Calculated properties

InGaAl2O6 in Cm (-0.75% biaxial strain in the (010) plane) was studied in DFT (PBEsol), where its volume per atom equals 11 Å³ per atom.

Within DFT (PBEsol), VMoTa2C4 in R-3m ((0001) biaxial strain, ε = +0.5%) is found to have a volume per atom of 10 Å³ per atom.

As measured, CaAl2Ge2 (P-3m1) has a volume of 21.68 Å³/atom (293 K, diffraction). CaAl2Ge2 in P-3m1 was studied in DFT (PBE), where its volume per atom equals 22 Å³ per atom.

VTiSi2 in Pmmm was studied in PW91, where its volume per atom equals 14 Å³ per atom.

Sn2CdAu in P-6m2 was studied in SevenNet-l3i5 (machine-learned potential), where its volume per atom equals 26 Å³ per atom.

Experiment gives unstrained MnNi6O8 (Fm-3m) a volume of 9.60 Å³/atom (diffraction). Within DFT (PBE), murdochite-type MnNi6O8 (-1.5% uniaxial strain parallel to [110]) (remark: not the ground state) is found to have a volume per atom of 10 Å³ per atom.

Within optB88-vdW, Ge4S3Se5 in C2 ((001) biaxial strain, ε = +2%) is found to have a volume per atom of 27 Å³ per atom.

In the lab, InS (Pnnm) shows a volume of 23.29 Å³/atom (diffraction). Within DFT (PBE), InS in Fm-3m is found to have a volume per atom of 23 Å³ per atom.

Within SCAN, ZrPbSr2O6 in Fm-3m is found to have a volume per atom of 15 Å³ per atom.

Ga2InSbN4 in P-42m was studied in SevenNet-l3i5 (machine-learned potential), where its volume per atom equals 14 Å³ per atom.

In experiments on Rh (Fm-3m), the volume is 13.75 Å³/atom (diffraction). Within LAK, Rh in Fm-3m is found to have a volume per atom of 15 Å³ per atom.

Within PET-MAD-S 1.6 (machine-learned potential), WZrC in Pm is found to have a volume per atom of 13 Å³ per atom.

Experiment gives Ge (Fd-3m) a volume of 22.64 Å³/atom (298 K, diffraction). Ge was studied in GFN1-xTB (tight binding), where its volume per atom equals 24 Å³ per atom.

Al3CuNiCo in Cmcm was studied in DFT-LDA, where its volume per atom equals 12 Å³ per atom.

Within optB88-vdW, half-Heusler BiPtY (-1% uniaxial strain parallel to [111]) is found to have a volume per atom of 26 Å³ per atom.

Within PET-OMat-S (machine-learned potential), ZrTi4N5 in R-3m is found to have a volume per atom of 10 Å³ per atom.